First-principles data

crystal, space group, case, method, calculated smallest direct gap [eV], measured
wurtzite AlAs, -, -, GW (G0W0 from PBE), 2.442, "AlAs (zincblende, F-43m): smallest direct gap = 3.0 eV"
SrCaTi₂O₆, "P4/mmm, No. 123", in the unit cell of SrCaHf₂O₆, PBE+U, 2.113, -
tetragonal BaTiO3, P4mm, "+1.6% uniaxial strain along [001], other dimensions held", GW (G0W0 from PBE), 3.967, "unstrained BaTiO3 (tetragonal, P4mm): smallest direct gap = 3.13 eV (single crystal, 298 K, from k^2 extrapolation, optical absorption edge)"
Cd3ZnS2Se2, Pm, -1.5% uniaxial strain along [010], HSE06@PBE, 1.388, -
TiHfO₄, "Cmmm, No. 65", -, B3PW91, 4.038, -
TaNb₂VO₁₀, "Pm, No. 6", uniaxial strain ∥ [010]: -1%, HSEsol, 3.260, -
AgTlTe, "Pnma, No. 62", -, rev-vdW-DF2, 0.683, -
Mn2P2S3Se3, Cm, -, rSCAN, 1.509, -
In₂Ga₃P₅, "C2, No. 5", -, hybrid DFT (HSE06), 1.895, "Ga0.6In0.4P (alloy, F-43m): optical gap = 1.85 eV (approximate, 3.5-4 nm film made by ion implantation on GaP(111), optical absorption)"
ZnO, P42/mnm, at 6 GPa, HSE06@PBE, 2.711, "ZnO (wurtzite, P63mc) at ambient pressure: band gap = 3.2 eV"
Li₇NbO₆, "R3, No. 146", ε_biax = +1% in the (0001) plane, DFT-PBEsol, 4.002, -
HfO2, P42/nmc, -2% biaxial strain in the (001) plane, DFT-PBEsol, 4.754, "unstrained HfO2 (monoclinic, P21/c): smallest direct gap = 5.61 eV (powder, 300 K, diffuse reflectance)"